Calculated properties

| Formula | Symmetry | System | Method | Remark | Result | experiment |
|---|---|---|---|---|---|---|
| Ti2In5 | P4/mbm, tetragonal | vanadium-on-indium substitution (site 2 of 2), 1 in 20 | PBEsol | - | DOS within ~0.4 eV of EF 0.735 states/eV per atom; spin polarisation of the electronic states near the Fermi level -1.23 %; total magnetic moment per cell 2.2 μB; maximum spin magnetic moment on a single atom 2.130 μB | - |
| BaIrIn2 | Cmcm, orthorhombic | (001) face, 12.1 Å film | r²SCAN+SOC | doubtful: it includes the strain energy of another functional's geometry | specific surface energy 0.80 J/m2 | - |
| Ti2PtAl3 | P63/mmc, hexagonal | (10-10) face, 13.4 Å film | r2SCAN | - | calculated band-gap energy 0.00 eV | - |
| CoNi2Te2 | Ibam, orthorhombic | (010) face, 20.7 Å film | PBEsol | - | specific surface energy 0.47 J/m2 | - |
| GdZnAsO | P4/nmm, tetragonal | - | PBEsol | - | maximum spin magnetic moment on a single atom 6.833 μB | - |
| Hf3VN4 | R-3m, rhombohedral | - | HSE03 | - | DOS within ~0.4 eV of EF 0.326 states/eV per atom | - |
| Mg2Sn2GeO8 | C2 | - | AK13 | - | electron band mass 0.46 m_e | - |
| delta′-Ti2N | I41/amd | Si substituting for Ti, 12.5% Si | r2SCAN | - | DOS within ~0.4 eV of EF 0.486 states/eV per atom | - |
| KBaSb | F-43m, cubic | (110) face, 8.6 Å film | r2SCAN | - | conduction band minimum below the vacuum level 2.14 eV | - |
| alpha-rhombohedral B | - | - | r2SCAN | - | a 4.899 Å; unit cell dimension c 12.51 Å | a = 4.917, c = 12.593 Å (alpha, rhombohedral, single crystal, 300 K, hexagonal setting, single-crystal X-ray diffraction) |
| Al2Ga2PAs2Sb | P1 | - | HSE06 | - | average nearest-neighbor distance around Al (CN = 4) 2.487 Å | - |
| Nb2Mn3Pt | R-3m, rhombohedral | Mn_Pt^0, 24-atom cell | vdW-DF | doubtful | total magnetic moment per cell 1.788 μB | - |
| MgAgCl3 | P-31m, trigonal | Cu_Mg, 1 in 6 | OFR2 | - | calculated largest energy gap near the Fermi level 2.160 eV; calculated E_LUMO − E_HOMO 0.339 eV | - |
| Sr2LaRh | Cm, monoclinic | La_i^0, 36-atom cell, from the pure elements | HSE06 | doubtful: it includes the strain energy of another functional's geometry | E_form 1.09 eV | - |
| Ta5Mo2 | - | film, in (0001) orientation,, about 13 Å thick ({111} on the underlying cubic axes), with V for the outermost Ta | PBEsol | - | vacuum work function 3.81 eV | - |
| Y6Sb2AsTe3 | P-1, triclinic | V_Y^0 (next to 3 Sb and 3 Te), 36-atom cell, from the pure elements | PBEsol | - | E_form 2.18 eV | - |
| Fe2TlSnO6 | R3 | As substituting for Sn, 1 in 4 | MGGAC | - | maximum spin magnetic moment on a single atom 4.061 μB | - |
| h-Fe3O4 | Cmcm, orthorhombic | Si_Fe (site 1 of 2), 1 in 18 | PBEsol | not the ground state; doubtful: the cells may differ in a second way, such as a distortion that only some of them made, so their differences needn't come from the stated change | DOS within ~0.4 eV of EF 0.785 states/eV per atom; spin polarisation of the electronic states near the Fermi level -62.81 % | - |
| Ca5MgS6 | C2/m, monoclinic | (010) face, 5.9 Å film | HSE06 | - | calculated smallest valence-to-conduction band gap at the same k-point 2.465 eV | - |
| Fe2CrMn | Immm, orthorhombic | - | PBEsol | - | a 3.938 Å; lattice constant b 3.941 Å; unit cell dimension c 5.574 Å; mass density 8.393 g/cm³; avg. NN distance rNN 2.412 Å; average nearest-neighbor distance around Cr (CN = 8) 2.413 Å | - |
| Ra2LuSbO6 | Fm-3m, cubic | O_i^0, 30-atom cell | HSE06 | doubtful | calculated largest energy gap near the Fermi level 2.642 eV | - |
| LaAuO | P4/nmm, tetragonal | - | MACE-MPA-0+D3(BJ) (machine-learned potential) | - | formation energy -2.36 eV per atom | - |
| CaY2As2 | P4/mbm | (101) surface, 10.5 Å film | HLE17 | - | vacuum work function 3.48 eV | - |
| Ba2ThAg2Se5 | C2/m, monoclinic | (010) face, 4.3 Å film | HISS | doubtful: it includes the strain energy of another functional's geometry | specific surface energy 0.50 J/m2 | - |
| Y4SbAsSe2 | P2/m, monoclinic | V_Y^0 (next to 2 As, 1 Sb and 3 Se), 32-atom cell | r2SCAN | - | DOS within ~0.4 eV of EF 0.283 states/eV per atom | - |
| Pd2Au2Bi | P4/mbm, tetragonal | - | PBEsol | - | DOS within ~0.2 eV of EF 0.485 states/eV per atom; elastic stiffness coefficient c11 147.3 GPa; elastic stiffness coefficient c12 151.3 GPa; elastic stiffness coefficient c13 132.7 GPa; elastic stiffness coefficient c33 137.3 GPa; elastic stiffness coefficient c44 65.40 GPa | - |
| TaNbC | P3m1, trigonal | - | HSE06 | - | calculated band-gap energy 0.00 eV | - |
| Rb3Mn2Br7 | I4/mmm, tetragonal | V_Rb^0 (12-fold site), 24-atom cell, from the pure elements | r²SCAN+rVV10 | not the ground state | E_form 4.43 eV | - |
| W2Mo | C2/m, monoclinic | - | vdW-DF-C09 | - | DOS within ~0.4 eV of EF 0.527 states/eV per atom | - |
| α-Co | P63/mmc, hexagonal | Ti_Co, 2.78% Ti | r2SCAN | doubtful | DOS within ~0.4 eV of EF 0.845 states/eV per atom; spin polarisation of the electronic states near the Fermi level -66.33 %; total magnetic moment per cell 58.69 μB; maximum spin magnetic moment on a single atom 1.861 μB | - |
| Ti6CuAl5 | Cmmm | Hf substituting for Ti (next to 6 Al, 2 Cu and 4 Ti), 1 in 18 | r²SCAN+SOC | doubtful: it includes the strain energy of another functional's geometry | substitutional energy 0.27 eV | - |
| TiVW | P4/nmm | (100) surface, 7.7 Å film | HSE06 | - | vacuum work function 3.63 eV | - |